1. InSbSe3, freestanding sheet: HSE06 calculated maximum gap around the Fermi energy 1.208 eV, calculated electronic gap between occupied and empty levels 1.208 eV
2. S (P3221, no. 154), substitutional Pb dopant, 1 out of 54: r2SCAN substitution energy E_sub -0.4 eV
3. Pt2CuIn(100) (I4/mmm, no. 139), thickness t = 6.0 Å: r2SCAN+SOC workfunction 4.8 eV
4. CaGaAsO (P63mc, no. 186): HSE06 cell volume per atom 19 Å^3/atom
5. Mg2Ni3In3 (P63/mcm), Si substituting for In, 1 in 12: r2SCAN+SOC average DOS within approximately ±0.4 eV of the Fermi level 0.370 states/eV per atom
6. RbNiInCl6 (P312, no. 149): PBEsol stiffness matrix element C44 7.15 GPa, maximum atom-resolved spin moment 1.459 Bohr magnetons, Poisson's ratio (Voigt–Reuss–Hill average) 0.305, vL (polycrystal) 3.222 km/s, polycrystalline shear wave velocity 1.705 km/s, Debye temperature derived from elastic moduli 186.0 K
7. Ta2WC3 (I4/mmm), (001) surface, 13.2 Å film: r2SCAN average nearest-neighbor distance ⟨dNN⟩ 2.144 Å, film thickness t from the outermost nuclear positions 11.22 Å, shortest interatomic contact 2.034 Å
8. La2MoO6 (P21/c, no. 14), substitutional vanadium impurity at the Mo site, 1 out of 4: PBEsol calculated maximum gap around the Fermi energy 2.115 eV, calculated electronic gap between occupied and empty levels 0.046 eV [experimental value: undoped La2MoO6 (I-42m): band gap 3.65 eV (powder, absorption edge from reflection spectrum)]
9. Mg2Au (Pnma, no. 62), neutral antisite Au on the Mg sublattice (site 1 of 2), supercell of 24 atoms, under gold-rich conditions: r2SCAN ΔEf -0.9 eV
10. Co6Al5Ge (Cmmm, no. 65): LDA average DOS within approximately ±0.4 eV of the Fermi level 0.617 states/eV per atom, spin polarisation of the electronic states near the Fermi level 5.48 %, maximum atom-resolved spin moment 0.136 Bohr magnetons
11. CuIrS2(010) (P21/m, no. 11), thickness t = 12.5 Å: HSE12 calculated energy band gap 1.5 eV
12. cristobalite-type GeO2(100) (P41212, no. 92), thickness t = 10.0 Å: PBEsol+D3(BJ) calculated Eg^dir 3.235 eV [experimental value: bulk GeO2 (rutile, P42/mnm): band gap 4.68 eV]
13. AgCu4Zn5 (P4/mmm, no. 123): PBEsol (remark: without LO-TO splitting) maximum zone-center phonon frequency (no LO-TO splitting) 215 1/cm
14. Sc3Rh2In3 (P-62m, no. 189), substitutional Zn impurity at the In site, 1 out of 9: r2SCAN substitution energy E_sub 0.5 eV
15. In2Al2PSb3(010) (Cm, no. 8), thickness t = 10.9 Å: LDA ionisation energy 5.1 eV
16. RbLiPbCl6 (P312), (11-20) surface, 6.6 Å film: LDA calculated energy band gap 1.6 eV